Simulation summary

1. AgCsF4 [Cmc21]: r2SCAN+rVV10 volume per atom 20.4 A^3/atom
2. TiSi31 [I-43m]: DFT-r2SCAN volume per atom 20.5 A^3/atom
3. Cu2O3 [R-3c]: r2SCAN+U volume per atom 9.4 A^3/atom
4. GeB31CN31 [R3m]: DFT-r2SCAN volume per atom 6.1 A^3/atom
5. SnPbGa15Sb15 [Cm]: HSEsol volume per atom 28.6 A^3/atom
6. MnNi [I41/amd]: DFT-r2SCAN volume per atom 11.9 A^3/atom [lab value: MnNi (P4/mmm): volume 11.89 Å³/atom (diffraction)]
7. CuLaTeSe [P21/c]: r2SCAN+rVV10 volume per atom 24.7 A^3/atom
8. Pb3Ti2W2O13 [Fmm2]: r2SCAN+rVV10 volume per atom 12.4 A^3/atom